DFT results

Experiment gives MoAs2O7 (P21/c) a volume of 14.08 Å³/atom (293 K, diffraction). According to r2SCAN+D4, MoAs2O7 (space group #14) has a volume of 14.1 Å³/atom. According to r2SCAN, Cu4HfTe4 (space group #215) has a volume of 24.7 Å³/atom. At the r2SCAN+U+rVV10 level, BaNi4O8 (space group R-3m) shows a volume of 13.5 Å³/atom. According to r2SCAN, GdBiS3 (space group #62) has a volume of 24.0 Å³/atom. At the r2SCAN+rVV10 level, Cs2ZnSnTe4 (space group #121) shows a volume of 37.7 Å³/atom. At the r2SCAN+rVV10 level, K2ZnSiTe4 (space group #121) shows a volume of 31.2 Å³/atom. According to r2SCAN, AgTaWO6 (space group #46) has a volume of 15.4 Å³/atom. At the r2SCAN+rVV10 level, Al4Bi3As (space group #121) shows a volume of 29.3 Å³/atom. According to r2SCAN, Y2AgAl3 (space group #8) has a volume of 21.3 Å³/atom. According to HSEsol, PbCu7In8Te16 (space group I-4) has a volume of 30.9 Å³/atom. In the lab, MgO (Fm-3m) shows a volume of 9.34 Å³/atom (300 K, diffraction). At the r2SCAN+rVV10 level, B1 magnesium oxide shows a volume of 9.2 Å³/atom. In the lab, BaSb2O6 (P-31m) shows a volume of 15.59 Å³/atom (294 K, diffraction). According to HSE06, barium antimonate (space group #162) has a volume of 15.8 Å³/atom. According to r2SCAN, Ba7SrTa32O88 (space group #149) has a volume of 13.4 Å³/atom. At the r2SCAN level, Mg15NbSi16O48 (space group Cm) shows a volume of 8.5 Å³/atom. According to r2SCAN, Ho2PdO4 (space group #64) has a volume of 12.9 Å³/atom. According to r2SCAN+rVV10, Rb2MnF8 (space group #62) has a volume of 14.4 Å³/atom. According to r2SCAN, D019 lanthanum trialuminide has a volume of 22.4 Å³/atom. According to r2SCAN, ZrMnSi (space group #62) has a volume of 16.2 Å³/atom. According to r2SCAN, Pt4Cu5 (space group #139) has a volume of 13.2 Å³/atom. At the r2SCAN level, Ti4MnSb2 (space group #140) shows a volume of 19.1 Å³/atom. According to r2SCAN+rVV10, maricite-type AgMnVO4 has a volume of 12.2 Å³/atom. At the r2SCAN level, TaNiB (space group #63) shows a volume of 11.0 Å³/atom. According to r2SCAN+rVV10, Hf3ZrO8 (space group #1) has a volume of 11.1 Å³/atom. According to r2SCAN, Fe6Ge5 (space group C2/m) has a volume of 13.2 Å³/atom. At the r2SCAN+U+rVV10 level, Pb5Hf5O14 (space group #1) shows a volume of 14.8 Å³/atom. In the lab, Ta (Im-3m) shows a volume of 18.01 Å³/atom (diffraction). At the r2SCAN level, Ta (space group Im-3m) (no spin) shows a volume of 18.0 Å³/atom. At the r2SCAN level, Bi3NbO7 (space group #20) shows a volume of 14.9 Å³/atom. According to PBEsol, YZrBi (space group #139) has a volume of 25.5 Å³/atom. According to r2SCAN, Ta3Hg2N (space group #213) has a volume of 15.7 Å³/atom. At the r2SCAN level, Y2RhGe (space group P21/m) shows a volume of 22.3 Å³/atom. At the r2SCAN+rVV10 level, CaIn2F8 (space group #12) shows a volume of 14.3 Å³/atom. At the r2SCAN level, YMnSn2 (space group #55) shows a volume of 23.2 Å³/atom.